Computed values

MoS2, sheet, +1% uniaxial strain along a shortest lattice vector, other dimensions held; PBE0@PBE; computed electronic band gap: 2.76 eV
Hf2ZrTiO8 (Pm), -0.8% biaxial strain in the (001) plane; DFT-PBEsol; computed electronic band gap: 3.02 eV
Cu1 Pd5 Sn6 (P-3m1, No. 164), using the Au5CuSn6 cell parameters; DFT-PBEsol; computed electronic band gap: 0.00 eV
TiNb3O8 (Immm), -3% biaxial strain in the (001) plane, other dimensions held; r²SCAN+rVV10; computed electronic band gap: 0.00 eV
Ni2Ti2N3F3 (R3); DFT-PBE; computed electronic band gap: 0.27 eV
Pb2SnTiO6 (Amm2); DFT-PBEsol; computed electronic band gap: 2.21 eV
Bi1 O6 Sn2 Ta1 (Fm-3m, No. 225); DFT (r2SCAN); computed electronic band gap: 0.43 eV
TaMo3S6Se2 (Pm), -1% biaxial strain in the (001) plane; GFN1-xTB (tight binding); computed electronic band gap: 0.00 eV
WSnS3Se (P3m1), -1% biaxial strain in the (0001) plane; vdW-DF-cx; computed electronic band gap: 0.00 eV
beta-silicon nitride, starting from the P63 structure; hybrid DFT (HSE06); computed electronic band gap: 5.70 eV; vs experiment: Si3N4 (amorphous): band gap = 5.0 eV (298 K)
In1 N4 Sc3 (Pmm2, No. 25); hybrid DFT (HSE06); computed electronic band gap: 2.44 eV
As2 La1 Li1 V1 (Pmmm, No. 47), +3.6% (100) biaxial strain, out-of-plane dimension fixed; rSCAN; computed electronic band gap: 0.00 eV
rhombohedral BTO, -1.5% [0001] uniaxial strain; GW (G₀W₀@PBEsol); computed electronic band gap: 3.84 eV; vs experiment: unstrained BaTiO3 (tetragonal, P4mm): band gap = 3.3 eV
magnesium dichloride, sheet; PBE0@PBE; computed electronic band gap: 8.25 eV
MnB2ZrO6 (R-3); mBJ (remark: doubtful); computed electronic band gap: 1.45 eV
Mo1 Nb1 Se2 Te2 (P-6m2, No. 187), (0001) plane strained biaxially by -2%; rev-vdW-DF2; computed electronic band gap: 0.00 eV
Al1 N4 Sc2 Y1 (P2/m, No. 10); hybrid DFT (HSE06); computed electronic band gap: 1.30 eV
S1 Se1 Sn1 (P63mc, No. 186), +1.6% (0001) biaxial strain, out-of-plane dimension fixed; PBE+D3(BJ); computed electronic band gap: 0.53 eV; vs experiment: S1 Se1 Sn1 (alloy, P-3m1): band gap = 1.59 eV (nanostructure, diffuse reflectance)
Ge8 Si7 Sn1 (Pm, No. 6), (100) plane strained biaxially by +2%; HSE06@PBE; computed electronic band gap: 0.62 eV
Mo1 S4 W1 (P-6m2, No. 187), ε = +3.6% along [0001], all other strain components zero; GW (G₀W₀@LDA); computed electronic band gap: 1.49 eV; vs experiment: unstrained Mo1 S4 W1 (alloy, P63/mmc): band gap = 1.4 eV (photoluminescence at ambient conditions)
Ge1 O8 Si2 Sn1 (C2, No. 5), (001) plane strained biaxially by -1.5%; HSE06@PBE; computed electronic band gap: 5.15 eV
InAlN2 (Cm), -1.5% uniaxial strain along [100]; r²SCAN+D4; computed electronic band gap: 1.75 eV; vs experiment: Al0.5In0.5N (alloy, wurtzite, P63mc): optical gap = 2.56 eV (film, sputtered on sapphire, degenerate n-type 10^20-10^21 cm-3, Burstein-Moss shifted)
TaMnCoAl (F-43m); WC; computed electronic band gap: 0.16 eV
In2 P1 Sb1 (C222, No. 21); DFT-PBE; computed electronic band gap: 0.00 eV